{"compound": "Au4 Ge1", "space_group": "I4/m", "method": "PET-OMAD-S (machine-learned potential)", "B0 [GPa]": 135}
{"compound": "As1 Mo3", "space_group": "Pm-3n", "method": "r²SCAN", "theoretical density [g cm⁻³]": 9.989, "mean NN distance [Å]": 2.543, "a [Å]": 4.941, "average Mo-site bond length (14 nearest neighbors) [Å]": 2.871}
{"compound": "Au3 O4 Sb1", "space_group": "P-43n", "method": "HSE", "calculated energy gap [eV]": 0.00}
{"compound": "Ge1 O2", "space_group": "Pbca", "method": "GGA-PBEsol", "cell volume per atom [Å3/atom]": 9.8, "expt.": "Ge1 O2 (P42/mnm): volume = 9.26 Å³/atom (diffraction)"}
{"compound": "C26H10F4S4", "space_group": "P21/c", "system": "at 1 GPa", "method": "r²SCAN+D3(BJ)", "remark": "without LO-TO splitting", "highest phonon wavenumber at q = 0 (without LO–TO splitting) [cm^-1]": 3249}
{"compound": "Ag5 Al1 Mn1", "space_group": "P4/mmm", "method": "AM05", "DOS near EF (about ±0.4 eV) [states/eV per atom]": 0.446, "maximum site-projected spin moment [μ_B]": 4.045}
{"compound": "B4 Cr1 Mg1 Mn2", "space_group": "Pmmm", "method": "WC", "DOS near EF (about ±0.2 eV) [states/eV per atom]": 0.448}
{"compound": "Cu3 Mg2 S6 Zn1", "space_group": "P2/m", "method": "PET-OMAD-S (machine-learned potential)", "frequency of the lowest Γ-point optical mode (negative values denote imaginary frequencies) [cm^-1]": -25.61}
{"compound": "Ge1 La2 Sn2", "space_group": "Cmcm", "method": "GGA-PBEsol", "ΔHf [eV per atom]": -0.70}
{"compound": "Al1 In1 O8 W2", "space_group": "P-3m1", "method": "MACE-MPA-0 (machine-learned potential)", "arithmetic mean of the Voigt and Reuss shear moduli [GPa]": 31.34, "aggregate Young's modulus Y (VRH) [GPa]": 75.97, "elastic stiffness c11 [GPa]": 136.0, "elastic stiffness c12 [GPa]": 49.63, "elastic stiffness c13 [GPa]": 15.42, "elastic stiffness c33 [GPa]": 41.93}
{"compound": "Ni1 Si2 Ta2", "space_group": "P4/mbm", "method": "r²SCAN", "ΔHf [eV per atom]": -0.45}
{"compound": "Cs3 F4 Tl1", "space_group": "R3m", "method": "SevenNet-l3i5 (machine-learned potential)", "elastic stiffness c44 [GPa]": 7.51, "ν (Hill average)": 0.276, "longitudinal wave velocity of the polycrystalline aggregate [km/s]": 2.210, "transverse wave speed cT in a polycrystalline solid [km/s]": 1.230, "Debye temperature derived from elastic moduli [K]": 133.6}
{"compound": "In2 O7 Ti2", "space_group": "C2/m", "method": "SevenNet-l3i5 (machine-learned potential)", "cell volume per atom [Å3/atom]": 14.2}
{"compound": "2H-TaSe2", "space_group": "P63/mmc", "system": "+1.2% [1-100] uniaxial strain", "method": "r²SCAN", "DOS near EF (about ±0.2 eV) [states/eV per atom]": 0.786}
{"compound": "Cr1 Cs3 O8", "space_group": "I-42m", "method": "r²SCAN", "maximum site-projected spin moment [μ_B]": 1.316, "median optical transition energy [eV]": 9.409}
{"compound": "Ni1 Pt1 Sn8", "space_group": "C222", "method": "SevenNet-0 (machine-learned potential)", "remark": "without LO-TO splitting", "highest phonon wavenumber at q = 0 (without LO–TO splitting) [cm^-1]": 140}